formula, space group, case, theory, remark, result, expt.
Pb2CdSnTe4, R3m, -0.5% uniaxial strain along [0001], PET-OMat-S (machine-learned potential), -, atomic volume 33.1 Å³ per atom, -
KYbBr3, "Pm-3m, No. 221", -, DD-PBE0, 4f levels left out, calculated energy gap 6.45 eV, -
Cu3SbS4, "Amm2, No. 38", atomic ordering with Ima2 symmetry, BLYP, doubtful: it includes the strain energy of another functional's geometry, configurational energy (P-43m ordering taken as zero) 65.28 meV/atom, -
Cr5Co, "Cmmm, No. 65", -, MEAM (force field), without LO-TO splitting, highest Γ-point phonon frequency 258 cm⁻¹, -
W2Pt2S3Se5, Pm, -, r2SCAN+rVV10, -, DOS within ~0.4 eV of EF 0.196 states/eV per atom, -
Sn3Si2, R-3m, -1% biaxial strain in the (0001) plane, r2SCAN, -, DOS within ~0.2 eV of EF 0.042 states/eV per atom; strain energy 2.461 meV/atom; direction-averaged in-plane stress σip (positive for tension) -1.349 GPa, -
CaPdGa, "P21/c, No. 14", -, r2SCAN, -, shortest bond length from Ga to its first coordination sphere 2.468 Å; maximum first-shell Ga–neighbour separation r_max 2.791 Å, -
Pd4Pt3, Imm2, -, GAM, -, calculated energy gap 0.00 eV, -
TiMo2, "P63/mmc, No. 194", -, PET-OMat-S (machine-learned potential), -, isotropic shear modulus μ (Hill approximation) 53.25 GPa; polycrystalline Young's modulus (Hill) 146.1 GPa; C11 278.1 GPa; C12 161.3 GPa; C13 144.0 GPa; C33 262.1 GPa, -
C6H3I3, "P212121, No. 19", -, rVV10, without LO-TO splitting, highest Γ-point phonon frequency 3107 cm⁻¹, -
NbS2, R-3m, -1.2% biaxial strain in the (0001) plane, LDA, -, atomic volume 18.0 Å³ per atom, -
V4AgAuS8, "Cm, No. 8", -, rSCAN, -, DOS within ~0.4 eV of EF 0.579 states/eV per atom, -
Si5C3, P-4m2, -, r2SCAN, "doubtful: the k-mesh, or the interpolation on it, may be too coarse", DOS within ~0.2 eV of EF 0.204 states/eV per atom, -
HgBe7S5Se3, "P3m1, No. 156", -, SevenNet-0 (machine-learned potential), -, isotropic shear modulus μ (Hill approximation) 34.81 GPa; polycrystalline Young's modulus (Hill) 89.36 GPa; C11 111.3 GPa; C12 45.17 GPa; C13 39.87 GPa; C33 150.2 GPa, -
Ti3Ni, Pm-3n, -, r2SCAN, -, formation energy from the elements -0.18 eV/atom, -
wurtzite GaAs, P63mc, +3% biaxial strain in the (11-20) plane, HSE06, -, effective mass of electrons 0.05 m_e, unstrained GaAs (phase not stated): electron mass = 0.067 m_e (Γ minimum)
ordered Mg0.2Cd0.4Hg0.4Se, "C2/m, No. 12", -, HSE06, doubtful: it includes the strain energy of another functional's geometry, formation energy from the elements -0.53 eV/atom, -
LuRu2GeSi, "I4mm, No. 107", -, SevenNet-0 (machine-learned potential), -, C44 27.43 GPa; ν_VRH 0.382; polycrystalline P-wave velocity 4.614 km s⁻¹; transverse elastic wave velocity in the polycrystal 2.017 km s⁻¹; θD from elastic constants 263.3 K, -
C10H6N2O4, P-1, at 1.5 GPa, r2SCAN+D3(BJ), -, cell parameter a 6.767 Å; unit cell dimension b 7.304 Å; c-axis lattice parameter 8.972 Å; volumetric mass density 1.821 g/cc; average nearest-neighbor distance 1.175 Å; shortest bond length from N to its first coordination sphere 1.222 Å, -
LaPd3B, "Pm-3m, No. 221", -, PBEsol, -, atomic volume 16.4 Å³ per atom, volume = 15.13 Å³/atom (diffraction)
Hf3SnSe8, "R-3m, No. 166", -, rev-vdW-DF2, -, DOS within ~0.4 eV of EF 0.225 states/eV per atom, -
InGa2TeSe2, -, "two-dimensional structure, +3% in-plane uniaxial strain perpendicular to the shortest lattice vector", LDA, -, calculated lowest direct band-gap energy E_dir 0.988 eV, -
TiTa2W8, "C2/m, No. 12", -, r2SCAN, -, atomic volume 16.2 Å³ per atom, -
ordered Cd0.125Zn0.875S0.875Se0.125, "P3m1, No. 156", -, PET-MAD-S 1.6 (machine-learned potential), -, isotropic shear modulus μ (Hill approximation) 29.66 GPa; polycrystalline Young's modulus (Hill) 78.04 GPa; C11 111.8 GPa; C12 53.02 GPa; C13 42.36 GPa; C33 136.2 GPa, -